Computed values

- trigonal LaIrCoO6 (P312, #149): MACE-MPA-0 (machine-learned potential) volume 13.1 Å³ per atom
- trigonal CoPdAg2In (P3m1, #156), (0001) biaxial strain, ε = +0.8%: r2SCAN volume 18.4 Å³ per atom
- monoclinic tungsten diphosphide, (100) biaxial strain, ε = +1.5%: r2SCAN volume 15.0 Å³ per atom; vs measured: unstrained WP2 (C2/m): volume 14.60 Å³/atom (diffraction)
- tetragonal GaAs (gallium monoarsenide) (P4_2/mnm, #136): GFN1-xTB (tight binding) volume 25.4 Å³ per atom; vs measured: GaAs (F-43m): volume 22.59 Å³/atom (diffraction)
- monoclinic CdInSbS (Cm, #8): HSE06 volume 30.5 Å³ per atom
- monoclinic Ge4Si3C (Pm, #6), (100) biaxial strain, ε = -3.6%: PET-OMat-S (machine-learned potential) volume 18.0 Å³ per atom
- Cd3Mg2SeTe4 (I-4m2), at 4 GPa: r2SCAN volume 30.4 Å³ per atom
- monoclinic InGaAsP (Cc, #9): PBEsol volume 23.9 Å³ per atom
- tetragonal Ta2W2Ru (I4/mmm, #139): r2SCAN volume 16.2 Å³ per atom
- tetragonal Mg2HgZn2Se5 (I-4m2, #119), at 1.5 GPa: SCAN volume 24.5 Å³ per atom
- trigonal CrCdAlF6 (P312, #149): PBEsol (remark: doubtful: it relaxed to a cell whose proportions differ from the given one's by over 8%) volume 14.6 Å³ per atom
- Ta2GaC MAX phase (P6_3/mmc, #194), ε_[1-100] = -1.2%, uniaxial: MACE-MPA-0 (machine-learned potential) volume 14.4 Å³ per atom